Computed values

rhombohedral lithium scandium tetrafluoride (LiScF₄) (space group R-3m) was studied in SevenNet-0 (machine-learned potential) (remark: without LO-TO splitting), where its highest zone-center phonon equals 470 cm⁻¹.
Within MACE-MPA-0 (machine-learned potential), trigonal CuZnO₂ (space group P3m1) (remark: without LO-TO splitting) is found to have a highest zone-center phonon of 472 cm⁻¹.
Within PET-OMat-S (machine-learned potential), hexagonal TiSiC₂ (space group P6₃mc) (remark: without LO-TO splitting) is found to have a highest zone-center phonon of 765 cm⁻¹.
rhombohedral ordered Sn₀.₁Si₀.₄Ge₀.₅ (space group R3m) was studied in PET-OMAD-S (machine-learned potential) (remark: without LO-TO splitting), where its highest zone-center phonon equals 392 cm⁻¹.
Within PBE, tetragonal ordered Ta₀.₅Nb₀.₅C (space group P4/mmm) (remark: without LO-TO splitting) is found to have a highest zone-center phonon of 599 cm⁻¹.
TiSi (space group Cmmm) (-1.2% biaxial strain in the (100) plane) was studied in PET-OMAD-S (machine-learned potential) (remark: without LO-TO splitting), where its highest zone-center phonon equals 378 cm⁻¹.
Within SevenNet-l3i5 (machine-learned potential), rhombohedral ScInAl₂O₆ (space group R3) (remark: without LO-TO splitting) is found to have a highest zone-center phonon of 671 cm⁻¹.
Within LDA, a 2D sheet of antimony tritelluride (Sb₂Te₃) (both in-plane lattice constants changed by -0.5%) (remark: without LO-TO splitting) is found to have a highest zone-center phonon of 182 cm⁻¹.
Within LDA, altaite (lead(II) telluride) (remark: without LO-TO splitting) is found to have a highest zone-center phonon of 54 cm⁻¹. In experiments on it, the highest zone-centre phonon is 31.7 cm⁻¹ (a transverse optical mode, at 300 K).
monoclinic Sc₃GaAlN₅ (space group Cm) was studied in PBEsol (remark: without LO-TO splitting), where its highest zone-center phonon equals 693 cm⁻¹.
elpasolite cesium sodium indium chloride (biaxial ε∥ = +0.8%, (001) plane) was studied in PBEsol (remark: without LO-TO splitting), where its highest zone-center phonon equals 282 cm⁻¹. Experiment gives unstrained Cs2NaInCl6 (Fm-3m) a highest zone-centre phonon of 294.6 cm⁻¹ (single crystal, Raman spectroscopy).
K2PbSnIBr5 (space group Pmmm) was studied in MACE-MPA-0 (machine-learned potential) (remark: without LO-TO splitting), where its highest zone-center phonon equals 174 cm⁻¹.
Within PET-MAD-S 1.6+D3(BJ) (machine-learned potential), trigonal Al₃PAs₂ (space group P3m1) (remark: without LO-TO splitting) is found to have a highest zone-center phonon of 437 cm⁻¹.
cubic GeTiO₃ (space group Pm-3m) was studied in r2SCAN (remark: without LO-TO splitting), where its highest zone-center phonon equals 567 cm⁻¹.
Within PET-OMAD-S (machine-learned potential), monoclinic MgAl₄SnN₆ (space group Cm) (remark: without LO-TO splitting) is found to have a highest zone-center phonon of 737 cm⁻¹.
orthorhombic InGa₃As₂Sb₂ (space group Cmm2) (biaxial ε∥ = -1%, (001) plane) was studied in PBE (remark: without LO-TO splitting), where its highest zone-center phonon equals 222 cm⁻¹.